hcp Ag (P63/mmc) was studied in SCC-DFTB (tight binding) (remark: without LO-TO splitting), where its highest optical phonon frequency at Γ equals 106 cm⁻¹.
Within PBEsol, AlAu (Fd-3m) (remark: without LO-TO splitting) is found to have a highest optical phonon frequency at Γ of 213 cm⁻¹.
Within PET-OMat-S (machine-learned potential), CuPt-ordered Ga2PAs (R3m) (+0.75% biaxial strain in the (11-20) plane) (remark: without LO-TO splitting) is found to have a highest optical phonon frequency at Γ of 331 cm⁻¹.
ZnAgZrC2 (I-4m2) (-0.8% biaxial strain in the (001) plane) was studied in PBE (remark: without LO-TO splitting), where its highest optical phonon frequency at Γ equals 610 cm⁻¹.
CoRu5NbTa (Immm) was studied in MACE-MPA-0 (machine-learned potential) (remark: without LO-TO splitting), where its highest optical phonon frequency at Γ equals 214 cm⁻¹.
Within MACE-MPA-0 (machine-learned potential), scandium orthoniobate (Cmmm) (+1.5% uniaxial strain along [100]) (remark: without LO-TO splitting) is found to have a highest optical phonon frequency at Γ of 725 cm⁻¹.
Within MACE-MPA-0+D3(BJ) (machine-learned potential), Ga2Al5As7 (C2) (C2 order with 48% unlike pairs) (remark: without LO-TO splitting) is found to have a highest optical phonon frequency at Γ of 346 cm⁻¹.
Within PBEsol, B2 YMg (Pm-3m) (remark: without LO-TO splitting) is found to have a highest optical phonon frequency at Γ of 229 cm⁻¹.
Within SevenNet-l3i5 (machine-learned potential), ScInGaN3 (I4mm) (remark: without LO-TO splitting) is found to have a highest optical phonon frequency at Γ of 602 cm⁻¹.
In experiments on unstrained BN (hexagonal layered (h-BN), P63/mmc), the highest zone-centre phonon is 1365 cm⁻¹ (powder, Raman spectroscopy). boron nitride (P-6m2) (+3% biaxial strain in the (0001) plane, other dimensions held) was studied in optB88-vdW (remark: without LO-TO splitting), where its highest optical phonon frequency at Γ equals 1215 cm⁻¹.
When unstrained NbP (non-centrosymmetric body-centred tetragonal (NbAs type), I41md) is measured, the highest zone-centre phonon is 389.2 cm⁻¹ (single crystal, 300 K, polarized micro-Raman). niobium monophosphide (I41md) (+2.25% biaxial strain in the (001) plane) was studied in r2SCAN (remark: without LO-TO splitting), where its highest optical phonon frequency at Γ equals 384 cm⁻¹.
Within PBE, Si3C5 (P-43m) (-1.5% biaxial strain in the (001) plane) (remark: without LO-TO splitting) is found to have a highest optical phonon frequency at Γ of 907 cm⁻¹.
Within PET-OMAD-S (machine-learned potential), Ru3MoNb2Si3 (Amm2) (remark: without LO-TO splitting) is found to have a highest optical phonon frequency at Γ of 441 cm⁻¹.
Within PET-OMat-S (machine-learned potential), VNCl (Cmmm) (remark: without LO-TO splitting) is found to have a highest optical phonon frequency at Γ of 763 cm⁻¹.
SnSi7 (R3) was studied in GFN1-xTB (tight binding) (remark: without LO-TO splitting), where its highest optical phonon frequency at Γ equals 463 cm⁻¹.
Experiment gives unstrained HfSiO4 (I41/amd) a highest zone-centre phonon of 1022 cm⁻¹ (powder, Raman spectroscopy). Within PBE, HfSiO4 (Cmmm) (+0.75% uniaxial strain along [001]) (remark: without LO-TO splitting) is found to have a highest optical phonon frequency at Γ of 830 cm⁻¹.